{"formula": "thiourea (CH4N2S)", "sg": "Pnma, No. 62", "xc": "r2SCAN+D3(BJ)", "cell parameter along the b axis [angstrom]": 8.436, "lattice constant c [angstrom]": 5.369, "mass density [g/cm3]": 1.512, "average nearest-neighbor distance [angstrom]": 1.141, "shortest bond length from N to its first coordination sphere [angstrom]": 1.012, "maximum first-shell bond length around nitrogen [angstrom]": 1.018, "measured": "a = 7.657, b = 8.588, c = 5.485 Å (diffraction, on the paper's own axes)"}
{"formula": "Ge2SeTe", "sg": "Cm, No. 8", "case": "(001) in-plane biaxial strain of -1.5%", "xc": "r2SCAN0", "calculated band gap [eV]": 1.34}
{"formula": "Co-Pt-Cu compound Co3Pt2Cu2", "sg": "C2/m, No. 12", "xc": "EAM (force field)", "incompressibility [GPa]": 179}
{"formula": "C3I3N3", "sg": "R-3c, No. 167", "case": "pressurized to 3 GPa", "xc": "HSE06+D3", "calculated band gap [eV]": 3.30}